Experiment gives unstrained ZnTe (F-43m) a volume of 28.22 Å³/atom (diffraction). According to bond-order (force field), zincblende ZnTe (+1.6% strain applied along the [111] axis) has a V/N of 27.6 Å³/atom.
At the PBEsol level, Al₂Ni₃ZnHf₂ (space group P-4m2) shows a V/N of 14.1 Å³/atom.